First-principles data

Ta2RuCu (space group P4mm) by PET-OMat-S (machine-learned potential) → lowest optical phonon at the zone centre (negative if imaginary) 126.6 cm⁻¹
Co2ZrWO8 (space group Amm2) by PET-OMat-S (machine-learned potential) (remark: not the ground state) → volume 14 Å³/atom
LuHf2NbO8 (space group Cmm2) by MACE-MPA-0 (machine-learned potential) → lowest optical phonon at the zone centre (negative if imaginary) 52.92 cm⁻¹
IrSb3 (space group Im-3) by PET-OMAD-S (machine-learned potential) → shear modulus (Hill average) 57.32 GPa, Young's modulus (Hill average) 144.4 GPa, elastic constant C11 201.9 GPa, elastic constant C12 49.14 GPa, elastic constant C44 47.24 GPa, Poisson's ratio (Hill average) 0.260
CuBO2 (space group P2_1/c) by r2SCAN → calculated smallest direct gap 1.925 eV
ordered Hf0.5Zr0.5Cl4 (space group P2) by LDA → formation energy -2.2 eV/atom
ordered GaSe0.5S0.5 (space group P-6m2) by LDA → calculated smallest direct gap 0.870 eV
ZrTiN2 (space group Pmmn) by PET-OMat-S (machine-learned potential) → volume 11 Å³/atom
Ge2Ga2S5 (space group P-3m1) by LDA → volume 18 Å³/atom
Co2Cu (space group P4/mmm) by PBE → net magnetic moment 1.2 μB/atom
Cs2AgYF6 (space group Fm-3m) by HSE03 → calculated smallest direct gap 5.249 eV
CdBr2, sheet by GLLB-SC → calculated smallest direct gap 5.412 eV
BaSrZr2O6 (space group Amm2) by PBE → calculated band gap 3.2 eV
ordered W0.75Mo0.25Se2 (space group P6_3/mmc) by PBEsol (remark: doubtful: it includes the strain energy of another functional's geometry) → formation energy -0.6 eV/atom
NiAgCu2 (space group I-4m2), -2.4% uniaxial strain along [110] by r2SCAN → density of states within about 0.2 eV of the Fermi level 0.445 states/eV per atom, mean Fermi velocity 6.176 10⁵ m/s, energy relative to the unstrained cell 3.677 meV/atom, uniaxial stress, positive in tension -3.998 GPa
L10 PtZn (space group P4/mmm), -1% biaxial strain parallel to (001) by LDA (remark: doubtful) → mean in-plane stress, positive in tension -1.866 GPa
ordered InP0.5As0.5 (space group P-4m2) by GFN1-xTB (tight binding) (remark: without LO-TO splitting) → highest zone-center phonon frequency 327 cm-1
Fe5Co4Mn (space group P4/mmm) by PBEsol → volume 11 Å³/atom
rock-salt CeO, -1% biaxial strain parallel to (111) by PBE → mean Fermi velocity 1.310 10⁵ m/s
Zr2GeSiO8 (space group P-4m2), -1.5% biaxial strain parallel to (100) by LDA → energy relative to the unstrained cell 3.047 meV/atom, mean in-plane stress, positive in tension -1.325 GPa
CdPbS2 (space group P-4m2), fixed CdHgS2 cell by r2SCAN (remark: without LO-TO splitting) → highest zone-center phonon frequency 315 cm-1
TaHf2C3 (space group P-3m1), fixed TaNb2C3 cell by PBE → density of states within about 0.2 eV of the Fermi level 0.213 states/eV per atom
GeSiCSn (space group Cm), ε_biax = +1.5% in the (100) plane, all other strains zero by PBE → calculated band gap 0.0 eV
MgZn2O3 (space group Cm), +1.5% biaxial strain in the (001) plane by LDA → calculated smallest direct gap 1.565 eV; vs experiment: MgZn2O3 (alloy, P63mc): band gap 3.99 eV (film, optical transmission)
Bi4PO4Cl (space group C2/m), -3% biaxial strain parallel to (001) by revPBE → calculated band gap 0.4 eV
PbMgSSe (space group P-6m2) by rev-vdW-DF2 → hole mass (harmonic mean over directions) 0.566 m_e
AlNbO4 (space group Imm2) by PBEsol → formation energy -2.8 eV/atom
GaInPSb (space group Pmm2), +2% biaxial strain parallel to (001) by WC → energy relative to the unstrained cell 5.494 meV/atom, mean in-plane stress, positive in tension 1.558 GPa
PtCoNiAl (space group P4mm), fixed TiCoNiAl cell by PW91 → calculated band gap 0.0 eV
ordered InP0.875As0.125 (space group R3) by GFN1-xTB (tight binding) → bulk modulus 67 GPa
TiTaWMo (space group Cmm2), +0.8% biaxial strain in the (010) plane by PBE → density of states within about 0.2 eV of the Fermi level 1.128 states/eV per atom, energy relative to the unstrained cell 1.608 meV/atom, mean in-plane stress, positive in tension 2.004 GPa
ZnTa2O6 (space group P4_2/mnm), uniaxial strain ε = -0.8% along [110] by PET-OMat-S (machine-learned potential) → volume 12 Å³/atom; vs experiment: unstrained ZnTa2O6 (Pbcn): volume 11.32 Å³/atom (diffraction)